Calculated properties

Crystal; Symmetry; Case; Theory; Remark; Mean atomic volume [Å³ per atom]; lab value
PbSiGe2; P-4m2, #115; +1% axial strain in the [110] direction; PET-MAD-S 1.6 (machine-learned potential); -; 26.3; -
GaBNSb; R3m, #160; -; LDA; -; 14.8; -
niobium phosphide (NbP); I41md, #109; +2.25% biaxial strain parallel to (001); r²SCAN; -; 16.5; -
WRu2Al; Fm-3m, #225; -; BLYP; -; 14.9; -
CdGeTi2O6; R3, #146; -; SevenNet-l3i5 (machine-learned potential); -; 12.9; -
hexagonal vanadium diboride; -; -; MACE-MPA-0 (machine-learned potential); -; 7.8; volume 7.93 Å³/atom (295 K, diffraction)
WMoS4; P-6m2, #187; +2% axial strain in the [11-20] direction; GFN1-xTB (tight binding); doubtful: it relaxed to a cell whose proportions differ from the given one's by over 8%; 17.5; -
CuAg2Sn; Fm-3m, #225; -; GGA-PBE; -; 18.1; -